MgSO4·H2O (C2/c): calculated and measured properties

Static dielectric constant: calculated: r2SCAN 5.8 | experiment: 8.2 (kieserite, natural mineral)
Density: calculated: r2SCAN 2.58 g/cm³; HSE06+D3 2.64 g/cm³; r2SCAN+rVV10 2.64 g/cm³; PBEsol 2.57 g/cm³; HSE06 2.54 g/cm³; PBE 2.46 g/cm³ | experiment: 2.57 g/cm³ (monoclinic, 298 K); 2.571 g/cm³ (kieserite, measured specific gravity); 2.6 g/cm³ (kieserite); 2.55 g/cm³ (kieserite)
Highest zone-center phonon (calculated without LO-TO splitting): calculated: PBEsol 3076 cm⁻¹; r2SCAN 3327 cm⁻¹; SevenNet-l3i5 (machine-learned potential) 3158 cm⁻¹ | experiment: 3388 cm⁻¹ (powder, 295 K, Raman)